| compound | symmetry | method | Heyd–Scuseria–Ernzerhof (HSE06) bulk modulus B [GPa] | HSE06 shear modulus G [GPa] | HSE06 Young's modulus [GPa] | experimental value |
|---|---|---|---|---|---|---|
| Al3MoO6 | No. 148 | DFT-HSE06 | 245 | 135 | 341 | - |
| double perovskite barium magnesium tungstate | - | DFT-HSE06 | 133 | 80 | 199 | bulk modulus 137 GPa (powder, high-pressure equation of state) |